First-principles data

cadmium nitride (Cd3N) (P6322); DFT-PBE; density of states within about 0.2 eV of the Fermi level: 0.337 states/eV per atom
ordered Sn0.25Si0.75O2 (C2/m), (010)-plane biaxial strain: -1%; PET-OMat-S (machine-learned potential); volume: 8.9 Å³ per atom
Hf-Co-Cu compound Hf2CoCu (P4/mmm), lattice fixed to that of Ti2CoCu; DFT-PBEsol; net magnetic moment: 0.00 μB per atom
L12-ordered Au3Cu; SevenNet-0 (machine-learned potential); volume: 16.6 Å³ per atom [observed: volume 15.58 Å³/atom (diffraction)]
ordered Mg0.5Zn0.5Sn0.5Ge0.5O3 (R3), at p = 4 GPa; RPBE; calculated smallest direct gap: 2.870 eV
Ag-Cu-Al compound Ag3CuAl8 (C222), (001)-plane biaxial strain: +1.6%; DFT-r2SCAN (remark: doubtful); energy relative to the unstrained cell: 3.905 meV/atom
strontium zirconium titanium oxide (Sr3ZrTi2O9) (P-3m1); DFT (LDA); formation energy: -3.59 eV per atom
molybdenum zirconium niobium nitride (Mo3ZrNb2N6) (P3m1); DFT-PBE; density of states within about 0.4 eV of the Fermi level: 0.565 states/eV per atom